Simulation summary

Experimentally, unstrained CdO (rocksalt, Fm-3m) has a highest zone-centre phonon of 262 cm⁻¹ (infrared measurements). PBEsol gives wurtzite CdO [P63mc] (-1% biaxial strain in the (0001) plane) (remark: without LO-TO splitting) a highest optical phonon frequency at Γ of 450 cm-1.
EAM (force field) gives CsCl-type FeTi (remark: without LO-TO splitting) a highest optical phonon frequency at Γ of 267 cm-1.